VNb2CN2 in P-3m1
functional: LDA
density of states within about 0.2 eV of the Fermi level: 0.599 states/eV per atom

Sr$_{3}$Ta$_{2}$TiO$_{9}$ in P-3m1, No. 164
functional: HSE
volume: 12.7 Å³ per atom

Cs$_{2}$SrTe$_{2}$ in Ibam, No. 72
functional: HSE
formation energy: -1.40 eV per atom

ordered Si$_{0.3}$Ge$_{0.7}$ in I-4m2, No. 119, [100] axis strained uniaxially by +0.8%
functional: HSE
volume: 22.0 Å³ per atom

HfTi3P2 in I4mm
functional: MS-PBEl
calculated band gap: 0.00 eV

Y$_{8}$Pd in P-62m, No. 189
functional: PBEsol+SOC
calculated band gap: 0.00 eV

Bi$_{2}$WO$_{6}$ in C2/m, No. 12
functional: GW (G0W0 from r2SCAN)
calculated band gap: 3.10 eV

Bi$_{2}$S$_{3}$ in P2$_{1}$/m, No. 11, lattice parameters set to Bi$_{2}$Se$_{3}$ values
functional: GGA-PBEsol
onset of strong absorption (10 per μm): 1.899 eV
reflectance at 589 nm: 44.31 %
refractive index at 589 nm: 4.845
extinction coefficient at 589 nm: 0.797
refractive index at 193 nm: 0.871
extinction coefficient at 193 nm: 1.455

CsRbZnFeH$_{6}$ in P3m1, No. 156
functional: PET-OMat-S (machine-learned potential)
remark: without LO-TO splitting
highest zone-center phonon frequency: 1687 cm⁻¹

α-quartz GeO2 in P3121, -2% uniaxial strain along [0001]
functional: rigid-ion Morse (force field)
energy relative to the unstrained cell: 0.792 meV/atom
uniaxial stress, positive in tension: -0.792 GPa

Ag12NiIn3 in P4/mmm, -2.4% uniaxial strain along [001]
functional: r²SCAN
lattice constant a: 4.225 Å
lattice constant c: 15.81 Å
density: 9.988 g/cm³
mean distance to the nearest neighbour: 2.864 Å
shortest distance from Ni to its first shell of neighbours: 2.752 Å
longest distance from Ni to its first shell of neighbours: 2.988 Å

YCuO3 in R-3c
functional: r²SCAN
volume: 10.6 Å³ per atom

C$_{10}$H$_{6}$S$_{2}$ in P-1, No. 2
functional: rVV10
volume: 11.1 Å³ per atom
measured: volume 11.80 Å³/atom (298 K, diffraction)

ZrRuCo$_{4}$ in F-43m, No. 216, biaxial ε$_{∥}$ = -2%, (001) plane
functional: r²SCAN
density of states within about 0.2 eV of the Fermi level: 0.951 states/eV per atom
spin polarisation near the Fermi level: -51.57 %
largest spin moment on one atom: 1.712 μB

UVC2 in Pnma, +0.75% uniaxial strain along [001]
functional: rMS-RPBEl
density of states within about 0.4 eV of the Fermi level: 0.965 states/eV per atom

AuCu3-type PuAl$_{3}$
functional: r²SCAN
volume: 18.9 Å³ per atom